DFT results

- CrBr₃, 2D sheet, +1.5% biaxial strain in its plane: WC largest spin moment on one atom 3.257 μB
- Sn₄S₅Se₃ (No. 6), Pm order with 46% unlike pairs: LDA calculated smallest direct gap 0.767 eV; vs experimental value: SnS1.25Se0.75 (alloy, P-3m1): optical gap 1.71 eV (300 K, piezoreflectance)
- PtNi7Ge2Si6 (Pm): RPBE (remark: doubtful: it includes the strain energy of another functional's geometry) energy of formation -0.38 eV/atom
- CoAl (No. 187): PBE volume 12.3 Å³/atom
- rock-salt BaSe: HSEsol calculated smallest direct gap 2.971 eV; vs experimental value: smallest direct gap 3.66 eV (NaCl type, single crystal, 2 K, direct gap at X point)
- WS2, sheet: rSCAN (remark: without LO-TO splitting) top optical phonon 439 cm-1
- MoSTe (No. 156), +1.6% biaxial strain in the (0001) plane: PBE+D3(BJ) density of states within about 0.4 eV of the Fermi level 0.111 states/eV per atom, energy relative to the unstrained cell 6.299 meV/atom, mean in-plane stress, positive in tension 3.175 GPa
- Cu3AuCl4 (I4/mmm): PBE+D3(BJ) (remark: doubtful: it includes the strain energy of another functional's geometry) energy of formation -0.13 eV/atom